{"formula": "CoNi", "sg": "C2/m", "case": "(001) surface, 3.8 Å film", "xc": "PBEsol+SOC", "net spin moment [μB per atom]": 1.26}
{"formula": "tetragonal zircon BiVO4", "sg": "I41/amd", "xc": "DD-r2SCANH", "theoretical maximum gap around the Fermi energy [eV]": 4.374, "theoretical ε(lowest unoccupied) − ε(highest occupied) [eV]": 4.374}
{"formula": "SnCuAu4Mg2", "sg": "R-3m", "case": "(10-10) surface, slab thickness = 5.3 Å", "xc": "PBEsol", "work function φ [eV]": 4.53}
{"formula": "TaTiSr2O6", "sg": "Fm-3m", "xc": "r2SCAN+SOC", "density of states within about 0.4 eV of the Fermi energy [states/eV per atom]": 0.208}
{"formula": "Al4Pt7Ni", "sg": "Pm", "xc": "r2SCAN", "cell volume per atom [Å³ per atom]": 14.2}
{"formula": "simple hexagonal graphite (C)", "case": "ultrathin sheet, 2-layer-thick film", "xc": "rMGGAC", "remark": "doubtful: the k-points may have missed a band edge, or a crossing of bands", "theoretical direct band gap [eV]": 0.458, "lab value": "bulk C (Fd-3m): smallest direct gap 7.3 eV (ultraviolet reflectance with Kramers-Kronig analysis)"}
{"formula": "Ba4N4ClF", "sg": "C2", "xc": "PET-MAD-S 1.6 (machine-learned potential)", "Voigt–Reuss–Hill shear modulus [GPa]": 21.17, "isotropic Young's modulus in the Voigt–Reuss–Hill (VRH) scheme [GPa]": 53.19, "maximum zone-centre phonon frequency ω_max of the modelled cell [cm^-1]": 1321, "ΔE_mix vs. C2/c Ba2N2F and C2/c Ba2N2Cl [meV atom⁻¹]": 17.99, "Poisson's ratio (Voigt–Reuss–Hill average)": 0.256, "v_L (polycrystal) [km/s]": 3.651}
{"formula": "Sn2HfBa3O9", "sg": "P-3m1", "case": "In dopant on a Sn site (In_Sn), substitution level 1/6", "xc": "r2SCAN", "highest spin magnetic moment among all atomic sites [μB]": 0.064}
{"formula": "W2VSi6", "sg": "C222", "case": "neutral vanadium-site vacancy (v_V), 36-atom supercell, elemental reference states", "xc": "LDA", "remark": "doubtful: it includes the strain energy of another functional's geometry", "formation energy [eV]": 3.22}
{"formula": "CuPdSc", "sg": "Cmcm", "case": "(100) surface, slab thickness = 8.5 Å", "xc": "PBEsol", "density of states within about 0.2 eV of the Fermi energy [states/eV per atom]": 0.653}
{"formula": "Ag2Zr", "sg": "I4/mmm", "case": "(100) surface, slab thickness = 8.8 Å", "xc": "HSE06", "remark": "doubtful: it includes the strain energy of another functional's geometry", "surface energy [J/m2]": 1.62}
{"formula": "β-Al2TiO5", "sg": "Cmcm", "case": "Cr substituting for Al, 25% Cr", "xc": "LDA", "total magnetic moment per cell [μB]": 3, "highest spin magnetic moment among all atomic sites [μB]": 2.872}
{"formula": "AgCuNa10As4", "sg": "P2/m", "xc": "M06-HF", "theoretical band gap [eV]": 4.72}
{"formula": "CuLi4Br5", "sg": "R3m", "case": "Cl dopant on a Br site (Cl_Br) (site 3 of 5), substitution level 1/15", "xc": "r2SCAN", "a-axis length [Å]": 4.076, "unit-cell edge length c [Å]": 50.12, "doped-site bond distance d_avg, averaged over the 4 nearest neighbours [Å]": 2.365, "per-atom volume change ΔV/V_0 [%]": -1.358}
{"formula": "Zn2Au2Ca3Sb4", "sg": "P-3m1", "xc": "r2SCAN-L", "density of states within about 0.4 eV of the Fermi energy [states/eV per atom]": 0.104}
{"formula": "CaO3", "case": "(010)-cut slab, t ≈ 9 Å, outermost O atoms replaced with Se", "xc": "PBEsol", "IP [eV]": 5.91}
{"formula": "EuNiGe3", "sg": "I4mm", "case": "(100) surface, 8.6 Å film", "xc": "HSE06", "remark": "doubtful: it includes the strain energy of another functional's geometry", "surface energy [J/m2]": 0.85}
{"formula": "hexagonal Mn3Ge", "sg": "P63/mmc", "xc": "PBEsol+DMFT", "maximum PM-phase persistent d-shell moment [μB]": 3.067, "max. d-shell μ_inst [μB]": 3.357}
{"formula": "CsSnGaF6", "sg": "P1", "case": "neutral F vacancy (site 2 of 6), 27-atom cell, from the pure elements", "xc": "r2SCAN", "remark": "doubtful: it includes the strain energy of another functional's geometry", "formation energy [eV]": 5.36}
{"formula": "NiPt2Mg", "sg": "I4/mmm", "case": "(100) surface, slab thickness = 5.9 Å", "xc": "HSE06", "work function φ [eV]": 4.52}
{"formula": "Sr4TaSbN2O6", "sg": "Amm2", "xc": "LDA", "CBM effective mass [mₑ]": 0.51}
{"formula": "YSc3Ni4", "sg": "R-3m", "case": "neutral Y vacancy, 32-atom cell", "xc": "PBEsol", "density of states within about 0.4 eV of the Fermi energy [states/eV per atom]": 0.679}
{"formula": "Sc2Y3", "sg": "R-3m", "case": "(11-20) surface, slab thickness = 5.1 Å", "xc": "HSEsol", "work function φ [eV]": 3.16}
{"formula": "Sn2Ge3Si7", "sg": "Pm", "case": "Ga substituting for Ge (site 2 of 3), 1 in 6", "xc": "r2SCAN", "a-axis length [Å]": 5.704, "b [Å]": 3.999, "unit-cell edge length c [Å]": 12.06, "doped-site bond distance d_avg, averaged over the 4 nearest neighbours [Å]": 2.433, "per-atom volume change ΔV/V_0 [%]": 0.023}
{"formula": "PdBaGe", "sg": "P213", "xc": "WC", "density of states within about 0.4 eV of the Fermi energy [states/eV per atom]": 0.336}
{"formula": "CaSrBa2", "sg": "Cm", "case": "Hf dopant on a Ca site (Hf_Ca), substitution level 1/9", "xc": "HSE06", "remark": "doubtful: a missing or small moment may come from starting with too little spin, or none", "substitution energy E_sub [eV]": 3.07}
{"formula": "ZnMgSr2", "sg": "P4/mmm", "case": "(110) surface, slab thickness = 11.0 Å", "xc": "HSE06", "remark": "doubtful: it includes the strain energy of another functional's geometry", "surface energy [J/m2]": 0.50}
{"formula": "PtRu2Ta", "sg": "P4/mmm", "case": "neutral Ta on the Ru site (Ta_Ru), 32-atom host supercell", "xc": "HSE06", "density of states within about 0.4 eV of the Fermi energy [states/eV per atom]": 0.458}
{"formula": "HgCd3S2Te2", "sg": "P3m1", "case": "(11-20) surface, slab thickness = 4.4 Å", "xc": "PBEsol", "IP [eV]": 5.64}
{"formula": "Ni2AlP", "sg": "P21/c", "case": "(010) surface, 13.6 Å film", "xc": "PBEsol", "surface energy [J/m2]": 1.69}
{"formula": "Ni5FeMnCr", "sg": "Immm", "xc": "PBEsol", "remark": "doubtful", "bulk modulus B [GPa]": 207}
{"formula": "SnZn2SiAs4", "sg": "I-42m", "xc": "PBEsol", "remark": "without LO-TO splitting", "highest-frequency Γ mode without LO–TO splitting [cm^-1]": 401}